First-principles data

tetragonal CoSiTi₂VZn [P4/nmm, #129] | r²SCAN | volume: 14.2 Å³/atom
Co7B [Im-3m] | r²SCAN | volume: 10.3 Å³/atom
monoclinic Mn₂Sc₂Se₅ [Cm, #8] | r2SCAN+rVV10 | volume: 22.9 Å³/atom
monoclinic LaNbS₆Sc₂ [P2₁/c, #14] | r2SCAN+rVV10 | volume: 21.3 Å³/atom
Zn2PN3 [Cc] | r²SCAN | volume: 10.4 Å³/atom
protoenstatite (magnesium metasilicate) | SCAN | volume: 10.6 Å³/atom; vs experiment: volume = 10.76 Å³/atom (298 K, diffraction)
tetragonal LiMnP [P4/nmm, #129] | HSE06 | volume: 17.0 Å³/atom
InWO3 [I4mm] | r²SCAN | volume: 20.5 Å³/atom
orthorhombic Ge₃La₂V₂ [Cmcm, #63] | r²SCAN | volume: 22.0 Å³/atom
triclinic Bi₂CoTe₅ [P1, #1] | r2SCAN+rVV10 | volume: 30.8 Å³/atom
tetragonal CoNi₂P [I-4, #82] | r2SCAN+rVV10 | volume: 10.6 Å³/atom
Al4TiO8 [R-3m] | HSE06 | volume: 9.6 Å³/atom
Rb2NiSe3 [C2/m] | r²SCAN | volume: 30.9 Å³/atom
cubic Cu₃LaLi₂O₁₂Ru₂ [Pn-3, #201] | r2SCAN+U | volume: 10.2 Å³/atom
rhombohedral CuGe₂Sb₂ [R3, #146] | r2SCAN+rVV10 | volume: 25.6 Å³/atom
rhombohedral Fe₂Ni₇O₁₆Si₃ [R3m, #160] | r²SCAN | volume: 9.5 Å³/atom